Calculated properties

Q: What does PBE give for a neutral iron-on-aluminum antisite defect (Fe_Al) in L12 AlFe₃ (32 atoms per supercell)?
A: The density of states within about 0.4 eV of the Fermi level is 0.831 states/eV per atom, the spin polarisation near the Fermi level is -25.66 %, the net spin moment of the cell is 57.37 μB and the largest spin moment on one atom is 2.478 μB.

Q: What does MACE-MPA-0 (machine-learned potential) give for a hexagonal La₂Ni₂I(11-20) slab in P-6m2 (6.1 Å thick)?
A: The surface energy is 0.7 J/m².

Q: What does PBEsol give for MnBi in P63/mmc?
A: The density of states within about 0.2 eV of the Fermi level is 0.495 states/eV per atom, the mean Fermi velocity is 5.282 10⁵ m/s, the spin polarisation near the Fermi level is 1.82 % and the largest spin moment on one atom is 3.555 μB.
Measurements on it find an ordered moment of 3.5 μB (single crystal, for Mn, 300 K, single-crystal neutron diffraction).

Q: What does PBE+D3(BJ) give for 3R-MoSe2 in R3m?
A: The hole mass (harmonic mean over directions) is 0.887 m_e.
Measurements on MoSe2 (P63/mmc) find a hole mass of 0.6 m_e (monolayer, 80 K, micro-ARPES).